Calculated properties

compound & symmetry & case & experimental value & functional & remark & result \\
\hline
TiVMo2N4 & P-6m2 & (11-20) surface, 4.2 Å film & - & HSE06 & - & calculated bandgap energy 0.00 eV \\
YBiSb$_{4}$O$_{8}$BrCl & I4mm & - & - & SG4 & - & polycrystalline transverse sound velocity 2.572 km/s; θ$_{D}$ from the mean sound velocity 339.5 K \\
W4S4Te3Se & Cm & - & - & r2SCAN+D3(BJ) & - & ΔE$_{f}$ -0.53 eV/atom \\
HfMoN & P3m1 & neutral N vacancy, 27-atom cell, from the pure elements & - & PBEsol & doubtful & E$_{form}$ 3.13 eV \\
(110) AuAg$_{6}$Zn$_{2}$ surface & C2/m & d$_{slab}$ = 11.4 Å & - & LDA & - & D(E) averaged from about 0.2 eV below to about 0.2 eV above E$_{F}$ 0.230 states/eV per atom \\
ordered In$_{0.5}$Ga$_{0.5}$SeTe & P1 & - & - & HSEsol & - & calculated bandgap energy 1.37 eV \\
In1 La1 Te3 Zn1 & P2$_1$/m, no. 11 & - & - & AM05 & - & m$_{h}$* (harmonic average over directions) 0.479 m_0 \\
(11$\bar{2}$0) Lu$_{2}$Te$_{3}$ surface & R$\bar{3}$ & d$_{slab}$ = 14.6 Å & - & optB88-vdW & - & E$_{vac}$ − E$_{VBM}$ 5.72 eV \\
TaWSe3Te & Imm2 & - & - & LDA & - & D(E) averaged from about 0.4 eV below to about 0.4 eV above E$_{F}$ 0.465 states/eV per atom \\
(100) Hf$_{2}$Co$_{2}$Au surface & P4/mbm & d$_{slab}$ = 3.5 Å & - & r2SCAN & - & electron work function 4.03 eV \\
Y$_{5}$Si$_{3}$ & P6$_{3}$/mcm & point defect Al$_\text{Si}$, 1-in-12 replacement & - & HSE06 & - & D(E) averaged from about 0.4 eV below to about 0.4 eV above E$_{F}$ 0.437 states/eV per atom \\
(10$\bar{1}$0) Ti$_{4}$Ir$_{3}$ surface & P6$_{3}$/m & d$_{slab}$ = 12.9 Å & - & r2SCAN+SOC & doubtful: it includes the strain energy of another functional's geometry & γ$_{surf}$ 2.45 J m-2 \\
τ-MnAl & P4/mmm & Zn substituting for Mn, 1 in 16 & - & r2SCAN & - & ΔE$_{sub}$ 0.65 eV \\
ordered In$_{0.2}$Ga$_{0.2}$Al$_{0.6}$P & R3m & - & - & PBEsol & - & calculated min. direct gap 1.289 eV \\
InTe-II & - & point defect Zn$_\text{In}$, 1-in-16 replacement & - & r2SCAN & - & lattice parameter a 6.200 Å; mean dopant–neighbour distance over the 6 closest atoms 2.986 Å; relative change in mean atomic volume -1.335 % \\
NbWGe$_{2}$Si$_{2}$ & P4mm & neutral point defect V$_\text{Ge}$ (next to 4 Ge, 1 Nb, 1 Si and 4 W), 24-atom host supercell & - & r2SCAN & - & D(E) averaged from about 0.4 eV below to about 0.4 eV above E$_{F}$ 0.379 states/eV per atom \\
Cu$_{2}$Cr$_{3}$AsS$_{8}$ & R$\bar{3}$m & neutral point defect V$_\text{S}$ (next to 3 Cr and 1 Cu), 28-atom supercell, referenced to the pure elements & - & r2SCAN & - & E$_{form}$ 2.35 eV \\
Au$_{2}$Ag$_{2}$Sn & C2/c & - & - & r2SCAN & - & ΔE$_{f}$ -0.05 eV/atom \\
(0001) Pt$_{7}$Ag$_{2}$ surface & P$\bar{3}$1m & d$_{slab}$ = 6.9 Å & - & r2SCAN+SOC & doubtful: it includes the strain energy of another functional's geometry & γ$_{surf}$ 1.44 J m-2 \\
Cd$_{2}$Zn$_{2}$Hg$_{2}$S$_{3}$Se$_{3}$ & Cm & - & - & r2SCAN & - & avg. distance from Hg to its 4 NNs 2.594 Å; avg. distance from Zn to its 4 NNs 2.442 Å \\
hexagonal La$_{2}$O$_{2}$S & - & - & volume = 19.70 Å³/atom (diffraction) & PET-OMat-S (machine-learned potential) & - & V/N 19.9 A^3/atom \\
RaIn$_{2}$P$_{2}$ & P6$_{3}$/mmc & neutral point defect In$_\text{i}$, 30-atom host supercell & - & HSEsol & doubtful & total spin moment m$_{s}$ of the cell 0.500 Bohr magnetons; maximum spin magnetic moment on a single atom 0.016 Bohr magnetons \\
SbAlO$_{3}$ & R3m & - & - & r2SCAN & - & elastic modulus C$_{44}$ 37.65 GPa; polycrystalline Poisson's ratio ν (Hill average) 0.296; longitudinal sound velocity v$_{l}$ (polycrystalline) 5.778 km/s; polycrystalline transverse sound velocity 3.109 km/s; θ$_{D}$ from the mean sound velocity 460.0 K \\
chalcopyrite CuInTe$_{2}$ & - & point defect Pt$_\text{In}$, 1-in-8 replacement & undoped CuInTe2 (I-42d): band gap = 1.06 eV & HSE06 & - & calculated largest E$_{g}$ near the Fermi energy 0.515 eV; calculated highest occupied to lowest unoccupied eigenvalue gap 0.000 eV \\
(11$\bar{2}$0) SrCuAs surface & P$\bar{6}$m2 & d$_{slab}$ = 6.2 Å & - & r2SCAN & - & calculated bandgap energy 0.16 eV \\
ScRhPt2 & P4/mmm & Ta substituting for Sc, 1 in 8 & - & r2SCAN+SOC & doubtful: it includes the strain energy of another functional's geometry & ΔE$_{sub}$ 0.42 eV \\
Cd2Zn4SeTe5 & P3m1 & neutral Te interstitial, 36-atom cell, from the pure elements & - & PBEsol+D3(BJ) & doubtful: it includes the strain energy of another functional's geometry & E$_{form}$ 1.68 eV \\
scheelite SrWO$_{4}$ & I4$_{1}$/a & point defect Pt$_\text{W}$, Pt doping level: 10% & - & HSE06 & - & lattice parameter a 5.442 Å; lattice parameter c 11.99 Å; mean dopant–neighbour distance over the 4 closest atoms 1.830 Å; relative change in mean atomic volume -0.228 % \\
Bi$_{2}$Se$_{2}$S & C2/m & - & - & PET-MAD-S 1.6+D3(BJ) (machine-learned potential) & - & V/N 27.7 A^3/atom \\
(110) ordered Mg$_{0.5}$Zn$_{0.5}$Sc surface & P4mm & d$_{slab}$ = 4.4 Å & - & HSE06 & - & electron work function 3.23 eV \\
PtPdF$_{5}$ & C2/c & point defect Ir$_\text{Pt}$, 1-in-4 replacement & - & r2SCAN+rVV10 & - & electron spin polarization in an energy window around E$_{F}$ -12.81 %; maximum spin magnetic moment on a single atom 1.089 Bohr magnetons \\
Hf$_{4}$Ti$_{2}$PdSb & Pm & - & - & LDA & - & ΔE$_{f}$ -0.36 eV/atom \\